DFT results

LDA predicts that rhombohedral graphite (C) (space group R-3m) has a volume per atom of 8.6 Å3/atom. Experiment gives it a volume of 8.74 Å³/atom (diffraction).
B3PW91 predicts that Li2BaSiO4 (space group I-42m) (-2% biaxial strain in the (100) plane) has a calculated minimum vertical band gap of 6.886 eV and a median energy of optical transitions of 13.19 eV.
HSE06 predicts that Nb2O5 (space group C2/m) (+3.38% shear strain between [100] and [010]) has a CBM effective mass of 0.73 mₑ. In the lab, unstrained Nb2O5 (phase not stated) shows an electron mass of 3 m_e (density-of-states).
MACE-MPA-0 (machine-learned potential) predicts that Fe8Ag (space group I4/mmm) has an E_f of 0.16 eV per atom.
HSE06 predicts that Ru3Co2 (space group I4/mmm) (uniaxial strain ε = +1.2% along [001]) has a calculated bandgap energy of 0.00 eV.
r²SCAN+D3(BJ) predicts that InBi (indium bismuthide) (space group P4/nmm) (+2.4% biaxial strain in (110), no Poisson relaxation) (remark: doubtful: the k-mesh, or the interpolation on it, may be too coarse) has a density of states within about 0.2 eV of the Fermi energy of 0.256 states/eV per atom and an average Fermi velocity of 5.475 10⁵ m/s.
r²SCAN+rVV10 gives SbPbF7 (space group P-1) (at p = 4 GPa) a unit-cell parameter a of 4.582 Å, a lattice parameter b of 7.206 Å, a length of lattice vector c of 7.338 Å, a theoretical density of 6.811 g/cc, an avg. NN distance rNN of 1.976 Å and a shortest Sb–neighbor distance in the first coordination shell of 1.878 Å.
r²SCAN gives kotulskite (palladium monotelluride) a density of states within about 0.2 eV of the Fermi energy of 0.517 states/eV per atom, an average Fermi velocity of 5.780 10⁵ m/s, a shear modulus (VRH average) of 19.23 GPa, a VRH-averaged elastic modulus E of 54.37 GPa, a stiffness matrix element C11 of 137.8 GPa and a stiffness matrix element C12 of 105.5 GPa.
PET-OMat-S (machine-learned potential) gives NiCo4Ga3 (space group P4/mmm) a shear modulus (VRH average) of 60.75 GPa, a VRH-averaged elastic modulus E of 163.1 GPa, a stiffness matrix element C11 of 199.6 GPa, a stiffness matrix element C12 of 162.8 GPa, a stiffness matrix element C13 of 152.5 GPa and a stiffness matrix element C33 of 216.6 GPa.
LDA predicts that In3AlAs4 (space group R-3m) has a calculated bandgap energy of 0.00 eV.
r²SCAN predicts that NiFe (space group Pm-3m) has a net magnetic moment μ of 1.90 μB/atom. Experiment gives Fe0.5Ni0.5 (alloy, Fm-3m) a saturation moment per atom of 1.65 μB (magnetisation).
HSE06 gives Fe7Ni2 (space group P-3m1) ((0001) plane strained biaxially by +3.6%) a calculated bandgap energy of 0.00 eV.